Formula & Symmetry & Case & Functional & Remark & Result & experiment \\
\hline
Ga$_{7}$AlAs$_{8}$ & #8 & - & LAK & - & computed largest energy gap near the Fermi level 1.160 eV; computed E$_{LUMO}$ − E$_{HOMO}$ 1.160 eV & - \\
2H-silicon carbide & - & (0001) biaxial strain, ε$_{∥}$ = +1.5% & revPBE+D3 & - & computed largest energy gap near the Fermi level 2.478 eV; computed E$_{LUMO}$ − E$_{HOMO}$ 2.478 eV & unstrained SiC (2H, P63mc): band gap 3.2 eV \\
CdAlGaS4 & P2 & Hg substituting for Cd (site 2 of 2), 1 in 4 & DFT (PBE) & - & computed largest energy gap near the Fermi level 2.094 eV; computed E$_{LUMO}$ − E$_{HOMO}$ 2.094 eV & - \\
HfZrO4 & P21/m & - & WC & - & computed largest energy gap near the Fermi level 4.226 eV; computed E$_{LUMO}$ − E$_{HOMO}$ 4.226 eV & - \\
GeSi7 & P3m1 & Sn substituting for Ge, 1 in 4 & HSE06@PBE & - & computed largest energy gap near the Fermi level 0.897 eV; computed E$_{LUMO}$ − E$_{HOMO}$ 0.897 eV & - \\
InGa2AlP4 & P-4m2 & neutral Ga-on-In antisite, 32-atom cell & HSE06@PBE & - & computed largest energy gap near the Fermi level 2.203 eV; computed E$_{LUMO}$ − E$_{HOMO}$ 2.203 eV & - \\
Ta$_{3}$VO$_{10}$ & #6 & - & HSE03 & - & computed largest energy gap near the Fermi level 2.628 eV; computed E$_{LUMO}$ − E$_{HOMO}$ 2.628 eV & - \\
BAs & - & Ge substituting for As in a sheet, 1 in 16 & DFT (PBEsol) & - & computed largest energy gap near the Fermi level 0.550 eV; computed E$_{LUMO}$ − E$_{HOMO}$ 0.000 eV & - \\
ilmenite magnesium titanate & - & - & DFT (PBE) & - & computed largest energy gap near the Fermi level 3.603 eV; computed E$_{LUMO}$ − E$_{HOMO}$ 3.603 eV & band gap 3.7 eV (298 K) \\
AlGa$_{3}$P$_{4}$ & #215 & - & hybrid DFT (HSE06) & - & computed largest energy gap near the Fermi level 2.256 eV; computed E$_{LUMO}$ − E$_{HOMO}$ 2.256 eV & - \\
Ge$_{3}$Si$_{3}$N$_{8}$ & #44 & - & HSE03 & - & computed largest energy gap near the Fermi level 3.098 eV; computed E$_{LUMO}$ − E$_{HOMO}$ 3.098 eV & - \\
sodium bismuth titanate & #146 & - & HSEsol & - & computed largest energy gap near the Fermi level 3.994 eV; computed E$_{LUMO}$ − E$_{HOMO}$ 3.994 eV & Bi0.5Na0.5TiO3 (rhombohedral perovskite, R3c): band gap 3.07 eV (powder, UV-vis absorption) \\
GeBiSbSe$_{4}$ & #160 & - & HSE06@PBE & - & computed largest energy gap near the Fermi level 0.455 eV; computed E$_{LUMO}$ − E$_{HOMO}$ 0.455 eV & - \\
NbCoPb & #44 & Fe dopant on a Co site, 25% Fe-doped, under +3% (110) epitaxial strain & DFT (PBE) & - & computed largest energy gap near the Fermi level 0.212 eV; computed E$_{LUMO}$ − E$_{HOMO}$ 0.000 eV & - \\
schafarzikite-type zinc antimonite & - & - & PBE0@PBE & - & computed largest energy gap near the Fermi level 4.342 eV; computed E$_{LUMO}$ − E$_{HOMO}$ 4.342 eV & - \\
Mg3SSe2 & P-3m1 & Al substituting for Mg (next to 6 Se), 16.7% Al & PBE0 & doubtful: the moment doesn't fit the electron count, so bands are partly filled on this k-mesh & computed largest energy gap near the Fermi level 1.041 eV; computed E$_{LUMO}$ − E$_{HOMO}$ 0.000 eV; total spin magnetic moment of the cell 0.500 μ_B; maximum local spin moment 0.144 μ_B & - \\
α-PbO2-type germanium dioxide & #60 & Ag dopant on a Ge site, 1/8 substitution & DFT (PBE) & - & computed largest energy gap near the Fermi level 0.908 eV; computed E$_{LUMO}$ − E$_{HOMO}$ 0.000 eV & undoped GeO2 (rutile, P42/mnm): band gap 4.68 eV \\
bismuth oxysulfide & #139 & neutral Bi monovacancy, 25-atom supercell & hybrid DFT (HSE06) & - & computed largest energy gap near the Fermi level 1.590 eV; computed E$_{LUMO}$ − E$_{HOMO}$ 0.000 eV; total spin magnetic moment of the cell 3 μ_B; maximum local spin moment 0.351 μ_B & - \\
rhombohedral germanium selenide & - & neutral Se monovacancy, 32-atom supercell & DFT (LDA) & - & computed largest energy gap near the Fermi level 0.283 eV; computed E$_{LUMO}$ − E$_{HOMO}$ 0.283 eV & undoped GeSe (Pnma): band gap 1.2 eV (optical) \\
Mg$_{3}$FeF$_{8}$ & #65 & - & hybrid DFT (HSE06) & doubtful & computed largest energy gap near the Fermi level 4.393 eV & - \\
BaCd$_{2}$P$_{2}$ & #164 & - & DFT (PBEsol) & - & computed largest energy gap near the Fermi level 0.726 eV; computed E$_{LUMO}$ − E$_{HOMO}$ 0.726 eV & band gap 1.46 eV (powder, photoluminescence) \\
Zr$_{2}$Sn$_{2}$S$_{7}$Se & #156 & - & HSEsol & - & computed largest energy gap near the Fermi level 1.032 eV; computed E$_{LUMO}$ − E$_{HOMO}$ 1.032 eV & - \\
tungstenite (tungsten disulfide) & #194 & Sb dopant on a S site, +2.4% (0001) epitaxial strain, dopant fraction 1/16 & hybrid DFT (HSE06) & - & computed largest energy gap near the Fermi level 0.799 eV; computed E$_{LUMO}$ − E$_{HOMO}$ 0.000 eV & undoped WS2 (P63/mmc): band gap 1.4 eV (bulk, indirect) \\
Ba2LaNbO6 & C2/m & Sr substituting for La, 1 in 4 & hybrid DFT (HSE06) & - & computed largest energy gap near the Fermi level 4.320 eV; computed E$_{LUMO}$ − E$_{HOMO}$ 0.000 eV; total spin magnetic moment of the cell 1 μ_B; maximum local spin moment 0.088 μ_B & - \\
AgTePS & #9 & As dopant on a S site (next to 2 P), with 12.5% arsenic & DFT (PBEsol) & - & computed largest energy gap near the Fermi level 0.229 eV; computed E$_{LUMO}$ − E$_{HOMO}$ 0.000 eV & - \\
ScAlN$_{2}$ & #12 & +1% biaxial strain in the (11$\bar{2}$0) plane ({110} of the parent cubic lattice) & LAK & - & computed largest energy gap near the Fermi level 1.490 eV; computed E$_{LUMO}$ − E$_{HOMO}$ 1.490 eV & - \\
Ga$_{7}$P$_{5}$As$_{2}$ & #8 & Si dopant on a P site (site 5 of 5), 1/15 substitution & DFT (PBE) & - & computed largest energy gap near the Fermi level 0.806 eV; computed E$_{LUMO}$ − E$_{HOMO}$ 0.000 eV & - \\
4H-germanium carbide & - & N dopant on a C site (site 2 of 2), 25% N-doped, under -2% (0001) epitaxial strain & rSCAN & - & computed largest energy gap near the Fermi level 1.172 eV; computed E$_{LUMO}$ − E$_{HOMO}$ 0.000 eV & - \\
Sc2InGaO6 & Cm & neutral O vacancy (next to 2 Ga), 30-atom cell & r²SCAN+D3(BJ)-ATM & - & computed largest energy gap near the Fermi level 2.985 eV; computed E$_{LUMO}$ − E$_{HOMO}$ 2.985 eV & - \\
Mg$_{2}$AlNbO$_{6}$ & #146 & - & HSE06@PBE & - & computed largest energy gap near the Fermi level 6.022 eV; computed E$_{LUMO}$ − E$_{HOMO}$ 6.022 eV & - \\
Li2TaNbO6 & R3 & - & DFT (PBEsol) & - & computed largest energy gap near the Fermi level 3.410 eV; computed E$_{LUMO}$ − E$_{HOMO}$ 3.410 eV & - \\
SiPCl & P1 & Br substituting for Cl, 1 in 10 & PBE+D3(BJ) & - & computed largest energy gap near the Fermi level 0.671 eV; computed E$_{LUMO}$ − E$_{HOMO}$ 0.671 eV & - \\